Calculated properties

Compound; Symmetry; measured; Method; Compression modulus [GPa]
tetragonal PaSn₂Ge; P4/mmm; -; DFT-r2SCAN; 93
cubic Ir₂Si; Fm3̄m; -; DFT (LDA); 290
orthorhombic GaAlO₃; Pna2₁; -; DFT-r2SCAN; 212
hexagonal RaSn₃; P6₃/mmc; -; DFT-r2SCAN; 31
Ag4Au2Bi; Cmcm; -; DFT-r2SCAN; 89
antipolar orthorhombic HfO₂; -; bulk modulus 220 GPa (at room temperature, by x-ray diffraction under pressure); DFT-r2SCAN; 240
As2Te3; P-3m1; As2Te3 (C2/m): bulk modulus 24 GPa (powder, high-pressure X-ray diffraction); r²SCAN+rVV10; 35
monoclinic Ni₂O₃; C2/m; -; r²SCAN+U; 120
Tm5S7; C2/m; -; r²SCAN+rVV10; 66
cubic NaLi₂Bi; Fm3̄m; -; r²SCAN+rVV10; 28
tetragonal Sr₄TiTa₃O₁₂; P4/mmm; -; DFT-r2SCAN; 185
GaCr2Te4; Fd-3m; -; DFT-r2SCAN; 52
TlW2SbO8; P-1; -; DFT-r2SCAN; 29
zinc-blende BeTe; -; bulk modulus 66.8 GPa; r²SCAN+rVV10; 61
tetragonal Li₁₉Cu₂Zn₃Si₈; P4̄; -; DFT-PBEsol; 52
cubic Ni₂TiO₄; Fd3̄m; -; r²SCAN+U+rVV10; 201